DFT results

compound	space group	system	functional	remark	result	measured
SnGeSi4	C2221	-	DFT (LDA)	-	m_e* 0.26 m₀	-
ordered SnS0.25Se0.25Te0.5	P2/m	keeping the Pb4SSeTe2 lattice	DFT (PBE)	-	average nearest-neighbor distance ⟨d_NN⟩ 3.115 Å; average Sn-site bond length (6 nearest neighbors) 3.172 Å	-
δ′-Ti2N	-	-	DFT (PBEsol)	-	formation energy -1.48 eV per atom	Ti2N (P42/mnm): formation enthalpy -397.4 kJ/mol (handbook value quoted as experimental)
MnFeCo2	P4mm	-1% uniaxial strain parallel to [100]	PET-OMat-S (machine-learned potential)	-	strain energy per atom 0.727 meV/atom; tension-positive uniaxial stress -2.602 GPa	-
ordered SnPbS0.5Se1.5	Pm	at a pressure of 2 GPa	SCAN	-	m_e* 0.22 m₀	-
Zn2HgSTe2	P3m1	-	PET-MAD-S 1.6 (machine-learned potential)	without LO-TO splitting	highest phonon wavenumber at q = 0 (without LO–TO splitting) 264 cm-1	-
Sc3AlO6	Cm	-0.8% uniaxial strain parallel to [010]	DFT (PBE)	-	lattice parameter a 11.46 Å; cell length b 3.083 Å; cell length c 6.766 Å; density ρ 3.721 g/cm³; average nearest-neighbor distance ⟨d_NN⟩ 1.981 Å; minimum distance from O to its nearest neighbors 1.855 Å	-
ordered Na0.5Li0.5ScHf2O6	Pm	-	WC	-	calculated VBM–CBM gap 4.09 eV	-